Y4Bi2S9 [P-3c1]
functional: r2SCAN+rVV10
average volume per atom: 25.7 Å3/atom

Ag2Ta4O11 [R-3c]
functional: HSE06
calculated band gap: 4.13 eV
observed: band gap = 3.9 eV (powder)

La$_3$Pd$_4$Cu$_4$ [Immm, orthorhombic]
functional: r2SCAN
density of states at the Fermi energy: 0.43 per eV per atom

ordered K$_{0.5}$Na$_{0.5}$CdBr$_3$ [R3, rhombohedral]
functional: HSE06
calculated band gap: 3.04 eV

KSnSe$_3$ [P$\bar{1}$, triclinic]
functional: r2SCAN+rVV10 shifted to the HSE06 gap
principal refractive index at 589 nm (8° from b): 2.47
n (λ = 589 nm, E at 22° to a): 2.89
refractive index (589 nm, nearly ⊥ ab plane): 3.22

PtCuZn$_6$ [R$\bar{3}$m, rhombohedral]
functional: r2SCAN
absorptive part of the interband relative permittivity at 0.5 eV: 39
absorptive part of the interband relative permittivity at 0.75 eV: 29
absorptive part of the interband relative permittivity at 1 eV: 12
absorptive part of the interband relative permittivity at 1.25 eV: 10
absorptive part of the interband relative permittivity at 1.5 eV: 12
absorptive part of the interband relative permittivity at 2 eV: 19

LiZrPd [P4/nmm]
functional: r2SCAN
Drude plasma energy ħΩ_p: 3.65 eV
rms Fermi velocity ⟨v_F²⟩^(1/2): 4.84 ×10⁵ m/s
ρ$_{0λ}$ product: 19.7 ×10⁻¹⁶ Ω m²
minimum plasma frequency: 3.33 eV
Drude plasma energy (maximum over directions): 3.81 eV
best-axis ρλ: 18.3 ×10⁻¹⁶ Ω m²

Y$_6$RhAg$_5$ [Cmmm, orthorhombic]
functional: r2SCAN
stiffness coefficient c$_{44}$: 32.2 GPa
stiffness coefficient c$_{55}$: 31.0 GPa
stiffness coefficient c$_{66}$: 26.3 GPa

BaTiNb2O8 [C2/m]
functional: HSE06
calculated minimum direct band gap: 4.65 eV
bandgap calculated with spin–orbit coupling (SOC): 4.54 eV

AgF [Pmmn, orthorhombic]
functional: r2SCAN
interband transition threshold: 1.64 eV
α$_s$ (opaque sample): 86 %
visible light transmittance of a 10 nm film: 80 %
hyperbolic bandwidth: 0.00 eV
average interband ε₂ between 800 and 2500 nm: 0.13

Ca$_2$NbMoO$_6$ [C2/m, monoclinic]
functional: r2SCAN+U
ΔE to next VB (same spin): 0.14 eV

LaScNi$_2$Ga$_2$ [P$\bar{3}$m1, trigonal]
functional: r2SCAN
unsigned quadrupole coupling constant (QCC) of Sc: 9.53 MHz
highest NQR transition frequency for Sc: 2.04 MHz
Ni-site V$_{zz}$: 5.10 ×10²¹ V/m²
η of the EFG at Ni: 0.00
unsigned quadrupole coupling constant (QCC) of Ni: 20.0 MHz
highest NQR transition frequency for Ni: 10.0 MHz

Ba$_4$LaCrTi$_4$O$_{15}$ [Cmmm, orthorhombic]
functional: r2SCAN+U
slope of E$_g$ versus pressure: -12.1 meV/GPa
calculated band gap volume deformation potential: 2.21 eV
normalized volume derivative of the magnetic moment, (V/M)(dM/dV): 0.23
incompressibility K: 182 GPa

Cs$_3$RbAu$_6$S$_5$ [P31m, trigonal]
functional: r2SCAN+SOC
spin-splitting energy ΔE (VB): 0.00 meV
linear-in-k valence-band spin-splitting parameter: 0.07 eV Å
SOC-induced conduction-band spin splitting: 1 meV

K$_5$ZnO$_2$Te [P4/mmm, tetragonal]
functional: r2SCAN+rVV10
total magnetic moment per atom: 0.09 μ_B/atom

Mg$_5$GaSn [P4/mmm, tetragonal]
functional: r2SCAN
5p-projected electron count per Sn site in the occupied bands: 4.3
barycentre of the filled part of the Sn 5p band referenced to the Fermi energy: -3.00 eV